Task: estimate the r²SCAN+rVV10 result for KBa4Nb3S12 in P21.
Answer: theoretical least direct gap 2.69 eV

Q: What does HSE06 give for PbHfO₃ in R3c, No. 161?
A: The theoretical least direct gap is 4.02 eV.
In the lab, PbHfO3 (perovskite, Pbam) shows a band gap of 3.4 eV (optical measurement).

Task: estimate the HSE06 result for Cu₆SnWSe₈ in F4̄3m, No. 216.
Answer: theoretical least direct gap 1.06 eV

Task: estimate the HSE06 result for SnH2·NH3·H2O in P21.
Answer: theoretical least direct gap 3.13 eV

Q: What does HSE06 give for Tl₃AlF₆ in I4/mmm, No. 139?
A: The theoretical least direct gap is 4.64 eV, the density is 6.62 g/cm³ and the energy above competing phases is 56 meV/atom.

Q: What does HSE06 give for Na₂TlAlS₄ in I4̄, No. 82?
A: The theoretical least direct gap is 3.07 eV, the theoretical band gap with spin-orbit coupling is 3.06 eV and the energy above competing phases is 1 meV/atom.

Task: estimate the HSE06 result for KSr(CO3)F in P-6m2.
Answer: theoretical least direct gap 5.91 eV
Experimentally, it has an optical gap of 6.36 eV (single crystal, UV transmission cut-off wavelength).

Q: What does HSE06 give for NaAgY₂S₄ in Imma, No. 74?
A: The theoretical least direct gap is 3.22 eV.

Task: estimate the HSE06 result for Si₂ON₂ in Pbcn, No. 60.
Answer: theoretical least direct gap 6.70 eV

Q: What does HSE06 give for Mg(IO₃)₂ in P3, No. 143?
A: The theoretical least direct gap is 5.09 eV.

Task: estimate the HSE06+D3 result for NH₄BiI₄ in C2, No. 5.
Answer: theoretical least direct gap 2.35 eV, density 5.00 g/cm³ and energy above competing phases 35 meV/atom

Q: What does HSE06 give for Sr₂H₂ICl in P4mm, No. 99?
A: The theoretical least direct gap is 4.99 eV.

Task: estimate the HSE06 result for RbBaAs in P6₃/mmc, No. 194.
Answer: theoretical least direct gap 1.37 eV

Task: estimate the HSE06 result for NbICl₄ in I4, No. 79.
Answer: theoretical least direct gap 3.42 eV

Q: What does r²SCAN+rVV10 give for Cs₂GeSe₃ in C2/m, No. 12?
A: The theoretical least direct gap is 2.15 eV.

Q: What does HSE06 give for Rb₂ZnTiO₄ in Pc, No. 7?
A: The theoretical least direct gap is 5.32 eV.

Task: estimate the r²SCAN+rVV10 result for TiGe₂O₆ in R3, No. 146 (spin-paired calculation).
Answer: theoretical least direct gap 3.23 eV

Task: estimate the PBEsol result for YMoSbO₆ in Pca2₁, No. 29.
Answer: theoretical least direct gap 1.80 eV and theoretical band gap with spin-orbit coupling 1.80 eV

Q: What does r2SCAN give for ordered InI₀.₅Br₀.₅ in C2/m, No. 12?
A: The theoretical least direct gap is 1.60 eV.

Task: estimate the HSE06 result for K₂In₂Al₃F₁₃ in P2/m, No. 10.
Answer: theoretical least direct gap 4.39 eV

Task: estimate the HSE06 result for rhombohedral PbZrO3 in R3m.
Answer: theoretical least direct gap 4.18 eV

Task: estimate the HSE06+D3 result for Al₂SnSb₂ in Pnma, No. 62.
Answer: theoretical least direct gap 1.25 eV, density 4.72 g/cm³ and energy above competing phases 39 meV/atom

Task: estimate the LDA result for Be(SCN)₂ in C2, No. 5.
Answer: theoretical least direct gap 3.36 eV

Task: estimate the HSE06 result for rock-salt TlBr in Fm-3m.
Answer: theoretical least direct gap 2.80 eV
In experiments on TlBr (Pm-3m), the smallest direct gap is 3.05 eV (optical).

Task: estimate the HSE06 result for K₄ZnBi₂ in R3̄m, No. 166.
Answer: theoretical least direct gap 1.02 eV

Q: What does HSE06 give for CsBaIrH6 in F-43m?
A: The theoretical least direct gap is 4.24 eV.

Q: What does HSE06 give for RaGe2Br6 in R32?
A: The theoretical least direct gap is 1.37 eV.

Task: estimate the HSE06 result for defect chalcopyrite HgGa₂Se₄.
Answer: theoretical least direct gap 1.90 eV
Measurements on it find a smallest direct gap of 1.95 eV (thiogallate, 300 K, optical).

Q: What does HSE06 give for LiCu5Br6 in P3m1?
A: The theoretical least direct gap is 2.72 eV.

Task: estimate the HSE06 result for K2TeI2Br4 in I4/m.
Answer: theoretical least direct gap 2.70 eV

Q: What does HSE06 give for corundum-type Mg₄Ta₂O₉ in P3̄c1, No. 165?
A: The theoretical least direct gap is 5.98 eV.

Q: What does HSE06 give for Li₂CuNbSe₄ in P4̄2m, No. 111?
A: The theoretical least direct gap is 2.91 eV.